DFT results

Formula	Symmetry	System	measured	Method	Remark	Result
BaCuSi	P4/nmm	-	-	GGA-PBEsol	-	mean density of states in a window of roughly ±0.4 eV centred on EF 0.560 states/eV per atom
MgRh4NiIn2	P4/mmm	neutral Rh-on-Ni antisite, 32-atom cell	-	r²SCAN	-	mean density of states in a window of roughly ±0.4 eV centred on EF 0.540 states/eV per atom; spin polarization ratio near the Fermi energy -34.08 %; total magnetic moment per cell 8.837 Bohr magnetons; max. atomic spin moment ms 1.181 Bohr magnetons
Pt5Pd	P4/mmm, #123	iron substitutional on palladium, 1 of 4 replaced	-	PET-OMat-S (machine-learned potential)	-	substitution energy -0.66 eV
ZnTe	F-43m	(110) surface, 8.6 Å film	ionisation energy = 5.76 eV ((110) face)	GGA-PBEsol	-	ionization energy 5.17 eV
YTaN2O (110)	Pmc21, #26	thickness t = 12.5 Å	-	r²SCAN	-	E_surf 1.53 J m⁻²
Hf4PtCu	P2/m, #10	-	-	GAM	-	mean density of states in a window of roughly ±0.4 eV centred on EF 0.689 states/eV per atom
PdNiAuIn2 (11-20)	P3m1, #156	thickness t = 8.7 Å	-	r²SCAN	-	E_surf 1.04 J m⁻²
In4Ga2PAs5	Pm, #6	neutral indium on the gallium site (site 1 of 2), 24-atom supercell, referenced to the pure elements	-	r2SCAN+D3(BJ)	-	formation energy E_f 0.15 eV
Co3Si	Cmcm	(010) surface, 3.7 Å film	-	r²SCAN	doubtful: it includes the strain energy of another functional's geometry	E_surf 2.22 J m⁻²
Nb5Pd4Au	P4/mmm, #123	-	-	HSE	doubtful: it includes the strain energy of another functional's geometry	formation energy -0.31 eV atom⁻¹
ordered In0.2Al0.8Sb	I-4m2, #119	-	-	DD-RSH-CAM	-	computed widest band gap in the vicinity of the Fermi level 1.595 eV; computed highest occupied to lowest unoccupied eigenvalue gap 1.595 eV
NbMoSi2C4	P3m1	-	-	PBEsol+DMFT	-	maximum PM-phase persistent d-shell moment 0.207 Bohr magnetons; largest unscreened (instantaneous) d-shell local moment 1.762 Bohr magnetons
In2GaAlP4	P3m1	neutral Al-on-In antisite (site 1 of 2), 32-atom cell	-	r²SCAN	-	mean radial shift ⟨Δr⟩ of the defect's first neighbours (negative if inward) -0.131 angstrom; maximum change in position of a host atom 0.148 angstrom
Rh5Zn4Si (101)	P4/mmm, #123	thickness t = 5.8 Å	-	HISS	-	computed bandgap 0.00 eV
Ta2SnO6	C2/m, #12	-	-	r²SCAN	-	formation energy -2.63 eV atom⁻¹
SnMoS3Se	C2/m, #12	nanosheet, 1-layer slab	-	r2SCAN+rVV10	doubtful	E_vac − EF 5.79 eV
yttrium iodide	R-3, #148	nanosheet, 1-layer slab	-	r2SCAN+D3(BJ)	-	formation energy -1.86 eV atom⁻¹
NbRh	P4/mmm, #123	tungsten substitutional on niobium, 25% W-doped	-	PBEsol+DMFT	-	maximum PM-phase persistent d-shell moment 0.098 Bohr magnetons; largest unscreened (instantaneous) d-shell local moment 1.723 Bohr magnetons
B2PSb	R3m	(11-20) surface, 3.5 Å film	-	sX-LDA	-	computed Eg^dir 1.716 eV
Nb4SiC2P	P-6m2, #187	germanium substitutional on silicon, 1 of 4 replaced	-	r²SCAN	-	a-axis length 3.284 angstrom; unit-cell edge length c 11.85 angstrom; avg. dopant–NN distance (6 neighbors) 2.673 angstrom; relative change in volume per atom 0.362 %
TaW2Mo (110)	F-43m, #216	thickness t = 6.7 Å	-	HISS+SOC	doubtful: it includes the strain energy of another functional's geometry	E_surf 3.81 J m⁻²
Se2S	P21, #4	neutral sulfur on the selenium site (site 1 of 2), 48-atom supercell	-	B3PW91	-	computed widest band gap in the vicinity of the Fermi level 2.626 eV; computed highest occupied to lowest unoccupied eigenvalue gap 2.626 eV
Ga3BN2P2	P3m1	(11-20) surface, 6.7 Å film	-	r²SCAN	-	E_surf 0.51 J m⁻²
Sc3AsTe	P21/m	(010) surface, 3.9 Å film	-	GGA-PBEsol	-	E_surf 1.10 J m⁻²